Compound; Space group; System; Theory; Remark; Result; measured
CaCuOS; Pmmm; at 3 GPa; CHGNet 0.3.0 (machine-learned potential); -; atomic volume 15.6 A^3/atom; -
barium zirconium titanium oxide (Ba₃ZrTi₂O₉); Pmm2, No. 25; -; r2SCAN+rVV10; -; calculated E_g^dir 2.937 eV; -
InBN₂; R3m, No. 160; at 5 gigapascals; AM05; -; electron effective mass 0.18 mₑ; -
Gd₃MnB₅Si₂; Cmcm, No. 63; -; PBE+U; -; maximum local spin moment 6.910 μB; -
intermetallic Co₂Pd; P4/mmm, No. 123; fixed Co₂Cu cell; PBEsol; -; calculated bandgap 0.00 eV; -
Sn₂S₂SeTe; P3m1, No. 156; -; PBE; -; DOS near E_F (about ±0.2 eV) 0.524 states/eV per atom; -
barium zirconium titanium oxide (Ba₂ZrTiO₆); Fm-3m, No. 225; +1.5% uniaxial deformation along [110]; PBEsol; -; atomic volume 13.6 A^3/atom; -
intermetallic MoRhIr₂; P3m1, No. 156; -; SevenNet-0 (machine-learned potential); -; ΔE_f -0.14 eV atom⁻¹; -
Sn₃SSe₅; P3m1, No. 156; -; GW (G0W0 from PBE); -; calculated bandgap 0.98 eV; Sn3SSe5 (alloy, P-3m1): optical gap 1.41 eV (300 K, piezoreflectance)
magnesium zinc oxide (Mg₂ZnO₃); P-3m1, No. 164; +1% equibiaxial strain in (0001); LDA; -; "hole eff. mass (directional harmonic avg.) 1.086 mₑ; strain energy 2.188 meV atom⁻¹; direction-averaged in-plane stress σ_ip (positive for tension) 3.846 GPa"; -
Fe2Co2Pd; R3m; -; PBEsol; -; atomic volume 11.8 A^3/atom; -
potassium lanthanum titanium oxide (KLaTi₂O₆); Amm2, No. 38; at 4 gigapascals; PBE; -; "unit-cell parameter a 7.841 Å; b 5.522 Å; cell parameter along the c axis 5.522 Å; ρ 5.136 g/cm³; avg. NN distance r_NN 2.092 Å; shortest center-to-vertex distance in the O coordination polyhedron 1.907 Å"; -
TiVSe2Te2; -; sheet; PBE; -; calculated bandgap 0.00 eV; -
ScGe₂SbTe₅; P3m1, No. 156; +1% strain along [1-100], no Poisson relaxation; rev-vdW-DF2; -; "avg. NN distance r_NN 2.933 Å; shortest center-to-vertex distance in the Sc coordination polyhedron 2.890 Å; distance from Sc to its farthest first-shell neighbor 3.040 Å"; -
scandium niobium oxide (ScNbO₄); P-4m2, No. 115; at 2 gigapascals; PBE; -; dilatation ΔV/V -1.215 %; -
GaBAs2; P-4m2; on the lattice of AlBAs2; PBE; -; "shear modulus (VRH average) 64.04 GPa; isotropic Young's modulus in the Voigt–Reuss–Hill (VRH) scheme 153.8 GPa; single-crystal elastic constant C11 178.3 GPa; single-crystal elastic constant C12 23.22 GPa; single-crystal elastic constant C13 50.21 GPa"; -
WMoS₂Se₂; P-6m2, No. 187; -4.5% equibiaxial strain in (0001); HSE06@PBE; -; calculated E_g^dir 1.794 eV; WMoS2Se2 (alloy, P63/mmc): optical gap 1.74 eV (nanostructure, UV-Vis absorbance)
InGa2Al2Sb5; R3m; -; PET-OMat-S (machine-learned potential); without LO-TO splitting; maximum zone-center phonon frequency (no LO-TO splitting) 311 cm^-1; -
lead tin oxide (PbSn₃O₄); -; two-dimensional (2D) nanosheet, uniaxial ε = +1.2% along the shortest lattice translation; HSE06@PBE; -; calculated E_g^dir 3.564 eV; -
HfZrSi2O8; Pm; -; PW91; -; calculated E_g^dir 4.293 eV; -
MoSSe; -; two-dimensional (2D) nanosheet; PBE; -; average in-plane Young's modulus Y_2D 101.4 N/m; -
iron bismuth selenide (FeBi₂Se₄); -; two-dimensional (2D) nanosheet, biaxially strained in plane by +3%; PBE; -; net magnetization 0.00 μB per atom; -
anti-NiAs-type NbN; -; -; LAK; -; ΔE_f -1.26 eV atom⁻¹; NbN (phase not stated): formation enthalpy -235.1 kJ/mol (298 K)
Ag3BiS3; R3c; -; PBE; -; atomic volume 23.7 A^3/atom; -
Ca2Cr2SiO7; P-421m; -; r2SCAN; -; net magnetization 0.50 μB per atom; -
InGa2AlO6; R3; -; PBE; -; electron effective mass 0.23 mₑ; -
PbBiSbTe₄; I-4m2, No. 119; at 2 gigapascals; r2SCAN; -; atomic volume 34.3 A^3/atom; -
copper zinc hydride (CuZnH₄); Cmmm, No. 65; -; PBE; -; DOS near E_F (about ±0.2 eV) 0.190 states/eV per atom; -
LaSi2NbO8; I-4m2; +0.8% biaxial strain in the (100) plane; HSE06@PBE; -; calculated E_g^dir 4.372 eV; -
Ge3Sc2Se3Te3; C2/m; -; PBE; doubtful: the gap is so narrow that the bands may be inverted; hole eff. mass (directional harmonic avg.) 0.345 mₑ; -
TaNb₂CN₂; P3m1, No. 156; +1.5% biaxial strain parallel to (0001), zero out-of-plane strain; PBEsol; -; "DOS near E_F (about ±0.2 eV) 0.415 states/eV per atom; strain energy 11.33 meV atom⁻¹; direction-averaged in-plane stress σ_ip (positive for tension) 11.06 GPa"; -
mercury cadmium selenide (HgCdSe₂); P3m1, No. 156; -; PET-OMat-S (machine-learned potential); without LO-TO splitting; maximum zone-center phonon frequency (no LO-TO splitting) 169 cm^-1; -